First-principles data

Compound	Symmetry	Case	lab value	Theory	Remark	Result
CdNi₄Y	F4̄3m, No. 216	+1% biaxial strain in the (001) plane	-	HSE06 hybrid DFT	-	calculated band gap E_g 0.00 eV
Zn₃Pb₃S₂Se₄	Cm, No. 8	-	-	r2SCAN meta-GGA	-	formation energy per atom -0.65 eV/atom
InCu₄Mg₃	I4/mmm, No. 139	-	-	DFT (PBEsol)	-	volume per atom 15.2 Å³ per atom
Np3Te4	I-43d	-	-	DFT-LDA	-	magnetization M 1.85 μ_B/atom
K2NiF4-type calcium orthogermanate	-	+1.5% uniaxial strain along [110]	-	HSE06+BSE	-	refractive index n at 589 nm with electron-hole interaction 1.953
mercury telluride	P6₃/mmc, No. 194	-	HgTe (zincblende, F-43m): band gap 0.0 eV (298 K, zero-gap, direct)	HSEsol	-	calculated band gap E_g 0.00 eV
Cd₂Pb₂S₃Te	Amm2, No. 38	-	-	GLLB-SC	-	calculated band gap E_g 1.93 eV
Ba3SrZn2O6	C2	-	-	MACE-MPA-0 (machine-learned potential)	without LO-TO splitting	highest-frequency Γ mode without LO–TO splitting 494 cm^-1
C₂₀H₁₄N₂	P1̄, No. 2	-	volume 9.23 Å³/atom (293 K, diffraction)	HSE06+D3	-	volume per atom 9.1 Å³ per atom
IrPd₂CoGe₈	C2, No. 5	-	-	PET-OMat-S (machine-learned potential)	-	min. optical phonon freq. at Γ (imag. as negative) 63.99 cm^-1
Ge2Si7C	R3m	-	-	HSE06 hybrid DFT	-	mean density of states in a window of roughly ±0.2 eV centred on E_F 0.020 states/eV per atom
Hf3TaBi2As2	P3m1	-	-	r2SCAN meta-GGA	-	B_0 118 GPa
NbZrSi₂P₂	P4mm, No. 99	-	-	MS-PBEl	-	formation energy per atom -0.71 eV/atom
LN-type zinc metastannate	-	-	band gap 3.4 eV	HSE06 hybrid DFT	-	calculated band gap E_g 3.15 eV
SnHgAg₂S₃Se	Pm, No. 6	-	-	DFT (PBEsol)	-	589 nm reflectivity 23.60 %; extinction coefficient κ (λ = 589 nm) 0.781; RI at 193 nm 1.919; extinction coefficient κ (λ = 193 nm) 1.766
C24H12	P21/c	at 2 GPa	C24H12 (P21/c) at ambient pressure: volume 9.92 Å³/atom (diffraction)	PET-MAD-S 1.6+D3(BJ) (machine-learned potential)	doubtful: it relaxed to a cell whose proportions differ from the given one's by over 8%	volume per atom 8.5 Å³ per atom
Al₃Cu₂NiHfSc₂	Amm2, No. 38	-	-	r2SCAN meta-GGA	-	mean density of states in a window of roughly ±0.2 eV centred on E_F 0.524 states/eV per atom
CuIr₆Fe	P4/mmm, No. 123	-	-	SOGGA	-	magnetization M 0.26 μ_B/atom
SnZrTe₄	Cmc2₁, No. 36	+0.75% uniaxial strain along [010]	-	rev-vdW-DF2	doubtful: the gap is so narrow that the bands may be crossed or inverted	calculated band gap E_g 0.08 eV
Co₇Nb₆	R3̄m, No. 166	on the lattice of Nb6Pd7	-	MS1	-	magnetization M 0.89 μ_B/atom
PbPdLa	P6̄m2, No. 187	on the lattice of LaPdGa	-	r2SCAN meta-GGA	-	mean nearest-neighbor separation 2.807 Å; average nearest-neighbor distance at the 3-coordinate Pb site 2.579 Å
Ca2SnPbAsP	P4mm	-	-	r2SCAN meta-GGA	-	volume per atom 27.3 Å³ per atom
BiCd₃Cl₃	Pm, No. 6	-	-	r2SCAN meta-GGA	doubtful: the cells may differ in a second way, such as a distortion that only some of them made, so their differences needn't come from the stated change	B_0 14 GPa
C₆H₁₁AuCl₂S₃	P2₁2₁2₁, No. 19	-	-	HSE06+D3	-	largest H–ligand distance in the first coordination shell 1.095 Å